| Compound | Space group | Functional | Volume [Å³ per atom] | lab value |
|---|---|---|---|---|
| Mg$_{3}$Rh$_{4}$As | I4/mmm | r2SCAN | 14 | - |
| Pd$_{4}$Pt$_{3}$Ag$_{2}$ | C2/m | r2SCAN | 16 | - |
| Ca$_{2}$CoPdN | P4/mmm | r2SCAN | 18 | - |
| NbCo$_{10}$B$_{3}$ | Fm$\bar{3}$m | r2SCAN | 10 | - |
| CHA-type silica | - | r2SCAN | 22 | SiO2 (P3221): volume 12.56 Å³/atom (diffraction) |
| C$_{5}$H$_{11}$NO$_{5}$S | P$\bar{1}$ | r²SCAN+rVV10 | 8 | volume 8.80 Å³/atom (115 K, diffraction) |
| NaTl$_{2}$AsO$_{4}$ | P2$_{1}$/m | r2SCAN | 17 | - |
| Ni3Be2Si2 | R3m | r2SCAN | 11 | - |
| K3TbBi2Te6 | C2/m | r²SCAN+rVV10 | 36 | - |
| KYMgCl$_{6}$ | P$\bar{3}$1c | r²SCAN+rVV10 | 28 | - |
| Ti$_{2}$WGe$_{2}$ | P4/mbm | r2SCAN | 15 | - |
| Hf$_{4}$AuAlN$_{2}$ | P$\bar{6}$m2 | r2SCAN | 16 | - |